Simulation summary

1. HfTaMn2 (P4/mmm): GGA-PBEsol longitudinal speed of sound in a polycrystal 4.982 km/s, transverse speed of sound in a polycrystal 2.604 km/s, elastic Debye temperature 355.9 K
2. monoclinic Ga3Co4Hf2 (C2/m, No. 12): GGA-PBEsol longitudinal speed of sound in a polycrystal 4.877 km/s, transverse speed of sound in a polycrystal 2.532 km/s, elastic Debye temperature 353.4 K
3. monoclinic AgCuY2Se4 (Pm, No. 6): GGA-PBEsol longitudinal speed of sound in a polycrystal 3.880 km/s, transverse speed of sound in a polycrystal 2.010 km/s, elastic Debye temperature 233.6 K
4. cubic NiMg6O8 (Fm-3m, No. 225): HSE longitudinal speed of sound in a polycrystal 8.995 km/s, transverse speed of sound in a polycrystal 5.484 km/s, elastic Debye temperature 848.5 K
5. monoclinic Ni4Co3Fe2 (C2/m, No. 12): GGA-PBEsol longitudinal speed of sound in a polycrystal 6.253 km/s, transverse speed of sound in a polycrystal 3.276 km/s, elastic Debye temperature 496.9 K
6. tetragonal Al2AgMn (P4/mmm, No. 123): GGA-PBEsol longitudinal speed of sound in a polycrystal 5.473 km/s, transverse speed of sound in a polycrystal 2.781 km/s, elastic Debye temperature 382.6 K
7. tetragonal ordered Zr4PtIn1.5Ga1.5 (I4/mmm, No. 139): GGA-PBEsol longitudinal speed of sound in a polycrystal 4.556 km/s, transverse speed of sound in a polycrystal 2.412 km/s, elastic Debye temperature 299.8 K
8. CsRbAg6Te2S2 (Cm): GGA-PBEsol longitudinal speed of sound in a polycrystal 2.088 km/s, transverse speed of sound in a polycrystal 1.200 km/s, elastic Debye temperature 124.5 K
9. monoclinic GaIn5P4Sb2 (Cm, No. 8): MACE-MPA-0 (machine-learned potential) longitudinal speed of sound in a polycrystal 4.204 km/s, transverse speed of sound in a polycrystal 2.194 km/s, elastic Debye temperature 239.3 K
10. orthorhombic Nb2TaTi3GeSi2 (Amm2, No. 38): HSE longitudinal speed of sound in a polycrystal 6.508 km/s, transverse speed of sound in a polycrystal 3.616 km/s, elastic Debye temperature 477.5 K
11. cubic ordered BaMg0.25Cd0.75 (Im-3m, No. 229): GGA-PBEsol longitudinal speed of sound in a polycrystal 2.758 km/s, transverse speed of sound in a polycrystal 1.580 km/s, elastic Debye temperature 157.8 K
12. LT-PtTiGe: DFT-LDA longitudinal speed of sound in a polycrystal 5.088 km/s, transverse speed of sound in a polycrystal 2.529 km/s, elastic Debye temperature 328.4 K
13. orthorhombic MoVZrGe2 (Pmc2_1, No. 26): HSE longitudinal speed of sound in a polycrystal 6.149 km/s, transverse speed of sound in a polycrystal 3.440 km/s, elastic Debye temperature 452.4 K
14. orthorhombic SnInNi2Co2Sb2 (Pmm2, No. 25): HSE longitudinal speed of sound in a polycrystal 4.764 km/s, transverse speed of sound in a polycrystal 2.464 km/s, elastic Debye temperature 321.4 K
15. KI (Fm-3m): r²SCAN longitudinal speed of sound in a polycrystal 2.623 km/s, transverse speed of sound in a polycrystal 1.466 km/s, elastic Debye temperature 137.1 K [experiment: longitudinal speed of sound 2.62 km/s (at 298 K), transverse speed of sound 1.371 km/s (NaCl structure, polycrystal, derived from elastic constants and density, VRH average), Debye temperature 132 K (limit as T approaches 0 K)]
16. Ti3Ga2N (P4132): PET-MAD-S 1.6 (machine-learned potential) longitudinal speed of sound in a polycrystal 6.334 km/s, transverse speed of sound in a polycrystal 3.807 km/s, elastic Debye temperature 528.5 K
17. NiZrGe half-Heusler: HSE longitudinal speed of sound in a polycrystal 6.071 km/s, transverse speed of sound in a polycrystal 3.501 km/s, elastic Debye temperature 453.4 K
18. cubic CuNiHfMg (F-43m, No. 216): SevenNet-0 (machine-learned potential) longitudinal speed of sound in a polycrystal 4.322 km/s, transverse speed of sound in a polycrystal 1.811 km/s, elastic Debye temperature 245.6 K
19. orthorhombic Zr5HfSi3 (Amm2, No. 38): GGA-PBEsol longitudinal speed of sound in a polycrystal 5.850 km/s, transverse speed of sound in a polycrystal 3.312 km/s, elastic Debye temperature 410.1 K
20. LiAg5I6 (P31m): GGA-PBEsol longitudinal speed of sound in a polycrystal 2.576 km/s, transverse speed of sound in a polycrystal 1.033 km/s, elastic Debye temperature 108.4 K
21. Mn2CoAl2B2 (Cmmm): GGA-PBEsol longitudinal speed of sound in a polycrystal 8.278 km/s, transverse speed of sound in a polycrystal 4.927 km/s, elastic Debye temperature 765.6 K
22. cubic Ni4PdSc (F-43m, No. 216): PET-OMat-S (machine-learned potential) longitudinal speed of sound in a polycrystal 5.622 km/s, transverse speed of sound in a polycrystal 3.050 km/s, elastic Debye temperature 431.6 K
23. YRhSb (F-43m): PET-OMat-S (machine-learned potential) longitudinal speed of sound in a polycrystal 4.316 km/s, transverse speed of sound in a polycrystal 2.057 km/s, elastic Debye temperature 240.9 K
24. Al3GaSbAs3 (R3m): PET-MAD-S 1.6 (machine-learned potential) longitudinal speed of sound in a polycrystal 5.115 km/s, transverse speed of sound in a polycrystal 2.940 km/s, elastic Debye temperature 334.9 K